Crystal; Symmetry; Case; experiment; Method; Result
CrNiLa₂O₆; P2₁/c; -; -; r2SCAN+U fit to orders, mean field; mean-field Curie temperature by the fit to orders 120 K
CoReO4Br; P63mc; transition: Curie; -; r2SCAN fit to orders, mean field; mean-field Curie temperature by the fit to orders 20 K
VMn₃F₈; P-31m; transition: Curie; -; r2SCAN+U fit to orders; "mean-field Curie temperature by the fit to orders 55 K; Curie-Weiss temperature by the fit to orders -43 K; magnon bandwidth by the fit to orders 13 meV; spin-wave stiffness by the fit to orders 22 meV Å²"
VRb₂F₆; I4/mmm; -; -; r2SCAN+U fit to orders, mean field; mean-field Curie temperature by the fit to orders 0.0 K
CsTiO2; I-4; transition: Curie; -; r2SCAN+U fit to orders; "mean-field Curie temperature by the fit to orders 133 K; Curie-Weiss temperature by the fit to orders 131 K; magnon bandwidth by the fit to orders 135 meV; spin-wave stiffness by the fit to orders 162 meV Å²"
VMg₂O₄; I4₁/amd; -; -; r2SCAN+U fit to orders, mean field; mean-field Curie temperature by the fit to orders 4 K
Fe₂Co₂Cs₃O₈; C2; transition: Curie; -; r2SCAN+U fit to orders, mean field; mean-field Curie temperature by the fit to orders 1910 K
VCO3; R-3c; transition: Curie; -; r2SCAN+U fit to orders, mean field; mean-field Curie temperature by the fit to orders 15 K
VCdO₃; Pnma; transition: Curie; Curie-Weiss temperature 46 K (from the magnetic susceptibility, on a polycrystal); r2SCAN fit to orders; "mean-field Curie temperature by the fit to orders 86 K; Curie-Weiss temperature by the fit to orders 86 K; magnon bandwidth by the fit to orders 73 meV; spin-wave stiffness by the fit to orders 74 meV Å²"
1:1 nickel phyllosilicate (Ni₃Si₂O₅(OH)₄); P31m; transition: Curie; -; r2SCAN+rVV10 fit to orders, mean field; mean-field Curie temperature by the fit to orders 51 K
VTcF6; R-3; transition: Curie; -; r2SCAN+U fit to orders, mean field; mean-field Curie temperature by the fit to orders 435 K
MnNbO4; I41md; transition: Curie; -; r2SCAN fit to orders, mean field; mean-field Curie temperature by the fit to orders 157 K
NiCrO₅P; C2/c; transition: Curie; -; r2SCAN+U fit to orders; "mean-field Curie temperature by the fit to orders 74 K; Curie-Weiss temperature by the fit to orders -46 K; magnon bandwidth by the fit to orders 18 meV; spin-wave stiffness by the fit to orders 63 meV Å²"
VMn₂LiO₆; R3; transition: Curie; -; r2SCAN+rVV10 fit to orders, mean field; mean-field Curie temperature by the fit to orders 316 K
AgMn₂Li₄As₃; Imm2; transition: Curie; -; r2SCAN fit to orders, mean field; mean-field Curie temperature by the fit to orders 1226 K
cubic spinel cobalt ferrite; -; transition: Curie; Curie-Weiss temperature 812 K (inverse spinel); r2SCAN+U fit to orders; "mean-field Curie temperature by the fit to orders 379 K; Curie-Weiss temperature by the fit to orders -306 K; magnon bandwidth by the fit to orders 92 meV; spin-wave stiffness by the fit to orders 115 meV Å²"
CrNiKF₆; F-43m; -; -; r2SCAN+U+rVV10 fit to orders, mean field; mean-field Curie temperature by the fit to orders 145 K
Mn2Fe3Ti3O12; P1; transition: Curie; -; r2SCAN+U fit to orders; "mean-field Curie temperature by the fit to orders 401 K; Curie-Weiss temperature by the fit to orders -416 K"
MoCrO₄; I4₁md; transition: Curie; -; r2SCAN+U fit to orders; "mean-field Curie temperature by the fit to orders 301 K; magnon bandwidth by the fit to orders 199 meV; spin-wave stiffness by the fit to orders 132 meV Å²"
CrCoF₆; P-1; transition: Curie; -; r2SCAN+U fit to orders, mean field; mean-field Curie temperature by the fit to orders 282 K
EuLiF₃; P6₃/m; transition: Curie; -; r2SCAN fit to orders, mean field; mean-field Curie temperature by the fit to orders 22 K
ilmenite-type MnNiO₃; -; transition: Curie; -; r2SCAN+U fit to orders; "mean-field Curie temperature by the fit to orders 307 K; Curie-Weiss temperature by the fit to orders -181 K; magnon bandwidth by the fit to orders 77 meV; spin-wave stiffness by the fit to orders 520 meV Å²"
Mn₂NiF₆; P-31m; transition: Curie; -; r2SCAN+U fit to orders; "mean-field Curie temperature by the fit to orders 117 K; Curie-Weiss temperature by the fit to orders -90 K; magnon bandwidth by the fit to orders 48 meV; spin-wave stiffness by the fit to orders 52 meV Å²"
manganic oxide (Mn₂O₃); Cc; transition: Curie; -; r2SCAN+U fit to orders, mean field; mean-field Curie temperature by the fit to orders 246 K